First-principles data

Task: estimate the DFT-PBE result for Cs2ThI6 [Fm-3m, cubic].
Answer: computed band gap 3.11 eV

Task: estimate the DFT-r2SCAN result for ScTa4C3F [P-3m1, trigonal].
Answer: computed band gap 0.00 eV

Q: What does DD-r2SCANH with spin-orbit coupling give for KLiMgTe2 [I-4m2, tetragonal]?
A: The computed band gap is 3.74 eV.

Task: estimate the DFT-HSE06 result for elpasolite Cs2LiYCl6 [Fm-3m].
Answer: computed band gap 6.36 eV
Experiment gives it a band gap of 7.5 eV (estimate from optical spectroscopy).

Q: What does TASK give for CsCuZrTe3 [Cmcm, orthorhombic]?
A: The computed band gap is 0.21 eV.

Task: estimate the DFT-HSE06 result for LiInF4 [I41/a].
Answer: computed band gap 6.81 eV

Q: What does DFT-HSE06 give for CsAgO2 [Cmcm]?
A: The computed band gap is 2.77 eV.

Q: What does r2SCAN+rVV10 give for K6MnS4 [P6_3mc, hexagonal]?
A: The computed band gap is 1.86 eV.

Task: estimate the DFT-HSE06 result for CsTl2SbF6 [P-1, triclinic].
Answer: computed band gap 4.72 eV

Q: What does DFT-r2SCAN give for NiIrZn2Ge [P3m1, trigonal]?
A: The computed band gap is 0.00 eV.

Q: What does DFT-HSE06 give for Ba11Ta4V4O31 [R-3m]?
A: The computed band gap is 4.62 eV.

Q: What does DFT-HSE06 give for Cs3Ca2Cl7 [I4/mmm, tetragonal]?
A: The computed band gap is 6.52 eV.

Q: What does GW (G0W0 from r2SCAN) give for K2PdS2 [Immm, orthorhombic]?
A: The computed band gap is 2.50 eV.

Q: What does DFT-HSE06 give for BaGa2SnSe6 [C2/c, monoclinic]?
A: The computed band gap is 0.40 eV.
As measured, BaGa2SnSe6 (trigonal, R3) has a band gap of 1.95 eV.

Q: What does DFT-HSE06 give for CsHgCl3 [P4/mbm]?
A: The computed band gap is 2.08 eV.

Task: estimate the DFT-HSE06 result for Na2Si2O5 [Ccc2].
Answer: computed band gap 6.22 eV